Computed values

r²SCAN gives YbF2 [Fm-3m] a shear modulus of 39 GPa and a Young's modulus of 103 GPa.

HSE06+D3 predicts that orthorhombic HgCd2Te3 (mercury cadmium telluride) [Imm2] has a net moment of 0.0 μB/atom.

r²SCAN predicts that the (010) face of orthorhombic CdAl4As4Se [Imm2] has a surface energy of 0.6 J/m2.

r²SCAN predicts that MnPt2 [I41/amd] has a largest atomic moment of 4.06 μB, a magnetisation of 0.00 T, a size of the spin polarisation at Fermi level of 0.00 % and a lead of parallel spins over the best other order of -94 meV per magnetic atom.

r²SCAN predicts that orthorhombic BiCd2O2(AsO4) [Cmc2_1] has a density of 7.09 g/cm³, an energy above competing phases of -26 meV/atom and a cohesive energy of 3.84 eV/atom.

r2SCAN+rVV10 predicts that monoclinic AgAlTeS [Cc] has a density of 4.85 g/cm³, an energy above competing phases of 61 meV/atom and a cohesive energy of 3.74 eV/atom.

HSE06 gives rhombohedral ordered Mg0.8Zn0.2Se [R3m] a calculated band gap of 3.0 eV.

HSE06 gives orthorhombic Na2MgTe2 (sodium magnesium telluride) [Ibam] a calculated least direct gap of 2.96 eV.

r2SCAN+U gives rhombohedral La2FeAlO6 (lanthanum iron aluminum oxide) [R-3] an energy of formation of -3.3 eV/atom.

As measured, Ba2OTe (P4/nmm) has an optical gap of 3.0 eV (approximate value). HSE06 predicts that tetragonal Ba2OTe [P4/nmm] has a calculated least direct gap of 2.65 eV.

HSE06 gives monoclinic In2SiO5 [C2/c] an electronic permittivity of 3.35, a lowest optical vibration at Γ of 79 cm⁻¹ and a highest vibration at Γ, with the longitudinal shift of 1031 cm⁻¹.

r²SCAN predicts that tetragonal NiRh2Ga3 intermetallic [P4/mmm] has an energy of formation of -0.6 eV/atom.

r²SCAN gives orthorhombic Zr4C3O [Cmmm] a phonon-limited resistivity at 300 K along the best direction in r2SCAN, with any correction for spin-orbit coupling of 15.68 μΩ cm.

derived from AMSET without the carriers' screening of phonons (r2SCAN's bands fitted to HSE06's, with spin-orbit coupling), and from the phonons' Boltzmann equation (r2SCAN+rVV10) predicts that tetragonal Ag2MgGeSe4 [I-4] has a peak figure of merit with electrons at 600 K for the lattice scaled from 300 K of 0.72.

r2SCAN+rVV10 gives tetragonal Sn4Se4Br [I4/m] a net moment of 0.0 μB/atom.

r2SCAN+rVV10 gives trigonal CaAu6Bi2 intermetallic [P3m1] a mean ε2 of the transitions between bands from 800 to 2500 nm of 41.2, a mean absorption of a small sphere in water from 700 to 1350 nm of 3.9 μm² per μm³ and a mean absorption of a small sphere in water from 400 to 700 nm of 12.2 μm² per μm³.

HSE06 gives monoclinic PdSeO4 [C2/c] a calculated band gap of 3.3 eV.

r²SCAN gives tetragonal ordered In0.5Al0.5Se [I4/mcm] a volume of 26 Å³/atom.

Boltzmann equation in r2SCAN+rVV10 gives Al4SbAs3 [P-43m] a share of the lattice thermal conductivity that is tunnelling between modes at 300 K by the Boltzmann equation in r2SCAN of 0.00 %, a ratio of the best direction's lattice thermal conductivity to the worst's at 300 K by the Boltzmann equation in r2SCAN of 1.00, a lattice thermal conductivity in its worst direction at 300 K by the Boltzmann equation in r2SCAN of 52.79 W/(m K), a mean width of the phonons, as a share of their frequency, at 300 K by the Boltzmann equation in r2SCAN of 0.20 % and a mean lattice thermal conductivity in r2SCAN with dispersion forces at 300 K of 52.8 W/(m K).

r²SCAN gives hexagonal LuPdSn intermetallic [P-62m] a product of λ and the phonons' mean square energy in r2SCAN of 42 meV² and a logarithmic mean energy of the phonons that couple in r2SCAN of 7.4 meV.

r²SCAN gives monoclinic Zn2TeO5 [P2_1] a bulk modulus of 112 GPa.

r²SCAN gives orthorhombic Cu2CdIn2Se5 (copper cadmium indium selenide) [C222_1] an electronic permittivity by r2SCAN of 11.99.

r²SCAN predicts that orthorhombic Zn2NCl [Pna2_1] has an energy of formation of -0.6 eV/atom.

an index that was given by hand gives orthorhombic GdTaB4 (gadolinium tantalum boride) [Pbam] (gap: HSE06, wavelength: 365, period: 100, width: 30, height: 150) (remark: with an index that was given by hand) a wire-grid extinction ratio at 365 nm of 26.1 dB, a wire-grid transmittance at 365 nm of 66 %, a film's refractive index n at 365 nm of 2.68 and a film's extinction coefficient k at 365 nm of 2.05.

As measured, ThOTe (P4/nmm) has an optical gap of 1.45 eV (at an unstated temperature, by optical absorption, on a single crystal). HSEsol predicts that tetragonal ThOTe [P4/nmm] has a calculated band gap of 0.6 eV.

r2SCAN, from the elastic constants predicts that rhombohedral Sc3GaS6 (scandium gallium sulfide) [R3] has a longitudinal sound speed of a polycrystal of 6.34 km/s, a shear sound speed of a polycrystal of 3.13 km/s and a Debye temperature from the elastic constants of 380 K.

r²SCAN predicts that the (100) face of CsCl-type GdAl has a surface energy of 1.4 J/m2.

r²SCAN predicts that hexagonal CaPdPb intermetallic [P-62m] has a density of 8.43 g/cm³, an energy above competing phases of 6 meV/atom, a cohesive energy of 3.69 eV/atom and a states at Fermi level of 0.48 per eV per atom.

phonons at Γ and the response to a field (r2SCAN) predicts that chalcopyrite CuAlSe2 has a static permittivity, as AMSET was given it of 8.9 and a polar phonon's effective energy of 40 meV.

linear response in r2SCAN predicts that orthorhombic YCoAl2 intermetallic [Cmcm] has an electron-phonon coupling λ of 0.44.

derived from AMSET without the carriers' screening of phonons (r2SCAN's bands fitted to HSE06's, with spin-orbit coupling), and from the phonons' Boltzmann equation (r2SCAN) predicts that monoclinic Cu2MgSiSe3S [Cm] has a peak figure of merit with electrons at 600 K for the lattice scaled from 300 K of 0.144.

Ziman's formula (on r2SCAN's electron-phonon coupling, with PBEsol's spin-orbit correction) gives Pd8In2Sb [P4/mmm] a rise of the phonon-limited resistivity with temperature at 300 K in r2SCAN, with any correction for spin-orbit coupling of 0.349 % per K.